crystal & space group & case & functional & remark & result & expt. \\
\hline
ZrSnS₄ & #10 & - & PBE+D3(BJ) & - & average volume per atom 22.2 Å3/atom & - \\
MgAs₂O₆ & #12 & - & LDA & doubtful: it includes the strain energy of another functional's geometry & ΔE_f -1.70 eV atom⁻¹ & - \\
Lu2TaNbO8 & I-4m2 & - & PBE & - & average volume per atom 14.4 Å3/atom & - \\
Bi2S3 & - & P substituting for S (3-fold site) in a sheet, 8.33% P & PBEsol & - & geometric thickness (center to center of the outermost atoms) 6.712 Å; ⟨d_NN⟩ (dopant site, 3-fold coordination) 2.712 Å; areal strain based on area per atom -0.626 % & - \\
SnGeSi & #156 & thallium at the tin position (next to 4 Ge), 1 in every 8 substituted & LDA & - & density of electronic states g(E) within roughly 0.4 eV on either side of the Fermi level 0.146 states/eV per atom & - \\
AuBr & #138 & isolated sheet, 3 layers thick & PBEsol+D3(BJ) & - & electron affinity (EA) 3.69 eV & - \\
CuInO₂ (112̄0) & #156 & 8.6 Å thick film & PBEsol & - & E_vac − E_F 4.74 eV & - \\
TiNiSi₂ & #25 & zinc at the silicon position (site 1 of 2), 1 in every 16 substituted & PBEsol & - & density of electronic states g(E) within roughly 0.4 eV on either side of the Fermi level 0.525 states/eV per atom & - \\
rutile TiO₂ (100) & #136 & 6.9 Å thick film & HSE06 & - & calculated band-gap energy 3.73 eV & bulk TiO2 (rutile, P42/mnm): band gap = 3.05 eV \\
YScAlN3 & P3m1 & - & r2SCAN & doubtful: it includes the strain energy of another functional's geometry & ΔE_f -1.73 eV atom⁻¹ & - \\
TaWMo₂Se₈ & #156 & - & PBE+D3(BJ) & - & a-axis lattice constant 3.317 Å; c lattice constant 25.38 Å & - \\
Al₃AsN₂ & #36 & - & HSE06@PBE & - & calculated band-gap energy 2.71 eV & - \\
NiTiO₂Br₂ & #25 & isolated sheet, 1-layer-thick film & rev-vdW-DF2 & doubtful: the gap is so narrow that the bands may be crossed or inverted & calculated band-gap energy 0.12 eV & - \\
antifluorite Li2S & Fm-3m & - & MACE-MPA-0 (machine-learned potential) & - & average volume per atom 15.7 Å3/atom & volume = 15.62 Å³/atom (diffraction) \\
GaAl₂As₂Sb (010) & #8 & 8.4 Å thick film & PBE & - & VBM depth below vacuum 5.08 eV & - \\
CaZnO2 & P3m1 & neutral Zn-on-Ca antisite (site 1 of 3), 36-atom cell, from the pure elements & PBEsol & - & defect formation energy 2.58 eV & - \\
PdPt & P4/nmm & (100) surface, 8.2 Å film & LDA & - & density of electronic states g(E) within roughly 0.2 eV on either side of the Fermi level 2.049 states/eV per atom & - \\
PdPtSe₂S₂ & - & isolated sheet & r2SCAN & - & electron affinity (EA) 4.06 eV & - \\
Ni₄AuCuSn₂ & #166 & neutral copper-on-gold antisite, 32-atom supercell & PBEsol & - & density of electronic states g(E) within roughly 0.4 eV on either side of the Fermi level 0.520 states/eV per atom & - \\
Au2WS4 & P-42m & - & PBE+D3(BJ) & - & average volume per atom 24.0 Å3/atom & - \\
YNbO4 & P2/c & - & PBEsol & - & direction-averaged hole mass m_h (harmonic mean) 1.718 m₀; modulus of rigidity (Hill average) 69.78 GPa; Young's modulus E in the Hill approximation 182.9 GPa; Poisson's ratio ν_H in the Hill approximation 0.310; longitudinal wave velocity of the polycrystalline aggregate 6.700 km/s & - \\
Zn2Hg2S3Se & Pmm2 & neutral S-on-Se antisite, 32-atom cell & HSE06@PBE & - & calculated largest spacing between adjacent energy levels near the Fermi level 1.187 eV; calculated highest occupied to lowest unoccupied eigenvalue gap 1.187 eV & - \\
CdI2-type GeI2 & P-3m1 & sheet, 1 layer & LDA & - & VBM depth below vacuum 6.21 eV & - \\
zinc-blende AlP & F-43m & - & MACE-MPA-0 (machine-learned potential) & - & ΔE_f -0.63 eV atom⁻¹ & formation enthalpy = -164.5 kJ/mol (298 K, relative to white phosphorus) \\
VNiP & F-43m & (110) surface, 5.7 Å film & PET-OMat-S (machine-learned potential) & - & surface energy σ 1.26 J/m^2 & - \\
TaNbWSe₄S₂ & - & isolated sheet & PBEsol & doubtful & electron affinity (EA) 5.33 eV & - \\
C15 HfMo₂ & - & neutral hafnium-site vacancy, 24-atom supercell & r2SCAN & - & density of electronic states g(E) within roughly 0.4 eV on either side of the Fermi level 0.758 states/eV per atom & - \\
ZrWO₄ & #7 & - & PBEsol & - & ρ 8.575 g/cm3; avg. NN distance r_NN 2.039 Å; a-axis lattice constant 5.036 Å; lattice parameter b 5.017 Å; c lattice constant 5.326 Å; angle β between the conventional lattice vectors a and c 102.6 ° & - \\
BiSb3Se2Te4 & Cm & sheet, 2 layers & PBE+D3(BJ) & - & cleaving energy 0.45 J/m^2 & - \\
IrPtSi₂ & #11 & neutral iridium self-interstitial, vs. pure elements, 32 atoms/cell & PET-OMAD-S (machine-learned potential) & - & defect formation energy 2.19 eV & - \\
3C-SiC (110) & - & d_slab = 20.1 Å, hydrogen termination & HSE06@PBE & - & electron affinity (EA) 3.18 eV & - \\
Bi3SbSeTe5 & P1 & neutral Bi vacancy (site 2 of 3), 30-atom cell, from the pure elements & PBE+D3(BJ) & doubtful & defect formation energy 2.35 eV & - \\